First-principles data

Q: What does PET-MAD-S 1.6 (machine-learned potential) give for rhombohedral AgNCO [R-3] (at 4 GPa)?
A: The cell volume per atom is 14.8 Å³/atom.
In the lab, AgNCO (R-3) at ambient pressure shows a volume of 16.27 Å³/atom (diffraction).

Q: What does DFT (r2SCAN) give for Nb2BP [P63/mmc]?
A: The cell volume per atom is 14.2 Å³/atom.

Q: What does PET-OMat-S (machine-learned potential) give for Nb2WZn [P4/mmm]?
A: The cell volume per atom is 16.8 Å³/atom.

Task: estimate the r2SCAN+rVV10 result for fct FePt (+1% uniaxial strain along [100]).
Answer: cell volume per atom 13.9 Å³/atom
Experiment gives unstrained FePt (P4/mmm) a volume of 13.80 Å³/atom (diffraction).

Task: estimate the DFT (r2SCAN) result for cubic MgPd$_{2}$Ga [Fm-3m].
Answer: cell volume per atom 14.9 Å³/atom

Task: estimate the DFT (r2SCAN) result for wurtzite ZnSe.
Answer: cell volume per atom 22.8 Å³/atom
Experiment gives ZnSe (P63mc) a volume of 22.39 Å³/atom (diffraction).

Task: estimate the DFT (PBEsol) result for monoclinic Hf$_{3}$ZrSe$_{8}$ [P2/m] (remark: doubtful: it relaxed to a cell whose proportions differ from the given one's by over 8%).
Answer: cell volume per atom 25.4 Å³/atom

Task: estimate the DFT (r2SCAN) result for K2Ba2AsP [P-4m2].
Answer: cell volume per atom 38.4 Å³/atom

Task: estimate the PET-OMAD-S+D3(BJ) (machine-learned potential) result for rhombohedral BeMg$_{2}$Zn$_{2}$Te$_{5}$ [R3m] (+2.4% uniaxial strain along [1-100]).
Answer: cell volume per atom 28.0 Å³/atom

Q: What does EAM (force field) give for PtAu5 [C2/m]?
A: The cell volume per atom is 17.8 Å³/atom.

Task: estimate the rVV10 result for tetragonal Sc$_{2}$PN [P4/mmm] (at 4.5 GPa).
Answer: cell volume per atom 15.0 Å³/atom

Task: estimate the DFT (PBEsol) result for cubic FrKTiCl$_{6}$ [F-43m].
Answer: cell volume per atom 28.4 Å³/atom